First-principles data

zinc metasilicate (ZnSiO₃) (space group C2/m), +3% uniaxial strain along [010] by MACE-MPA-0 (machine-learned potential) → volume 10.1 Å³ per atom [lab value: unstrained ZnSiO3 (C2/c): volume 11.05 Å³/atom (diffraction)]
SiGe₅N₈ (space group Pm) by PBE (remark: doubtful) → hole mass (harmonic mean over directions) 7.001 m_e
GeSi₅C₅Sn (space group P3m1), +1% biaxial strain in the (0001) plane by PBE → volume 13.0 Å³ per atom
GeZn₃O₄ (space group P4/mmm) by MACE-MPA-0 (machine-learned potential) (remark: without LO-TO splitting) → top optical phonon 451 cm⁻¹